According to HSE06, rhombohedral Li2CN2 (lithium carbodiimide) (R-3m) has a mean atomic volume of 11 A^3/atom. When Li2CN2 (I4/mmm) is measured, the volume is 11.78 Å³/atom (diffraction).

According to PBEsol, orthorhombic Sn2AlNbO6 (Pmm2) (remark: doubtful: it relaxed to a cell whose proportions differ from the given one's by over 8%) has a mean atomic volume of 12 A^3/atom.

At the SevenNet-0 (machine-learned potential) level, orthorhombic CrFeCoGaC (Pmmm) shows a mean atomic volume of 11 A^3/atom.

At the r2SCAN level, rhombohedral Al2NP (R3m) (at 5 GPa) shows a mean atomic volume of 14 A^3/atom.

At the HSEsol level, tetragonal ZrIn2Ga (I4/mmm) shows a mean atomic volume of 20 A^3/atom.

According to r2SCAN+rVV10, 1T-palladium diselenide has a mean atomic volume of 20 A^3/atom. Measurements on PdSe2 (Pbca) find a volume of 21.20 Å³/atom (diffraction).

At the r2SCAN level, cubic MoIr3 (Pm-3m) shows a mean atomic volume of 14 A^3/atom. Measurements on MoIr3 (P63/mmc) find a volume of 14.29 Å³/atom (diffraction).

According to BEEF-vdW, orthorhombic Pd3S (Cmcm) has a mean atomic volume of 16 A^3/atom.

According to LDA, orthorhombic NbWMo4 (Cmmm) has a mean atomic volume of 15 A^3/atom.

At the PBEsol level, monoclinic IrSiTe (P2_1/c) shows a mean atomic volume of 19 A^3/atom.

At the PBEsol level, trigonal HfNbGaC (P-3m1) shows a mean atomic volume of 15 A^3/atom.

At the optB88-vdW level, cubic Ga4BiSb3 (P-43m) shows a mean atomic volume of 31 A^3/atom.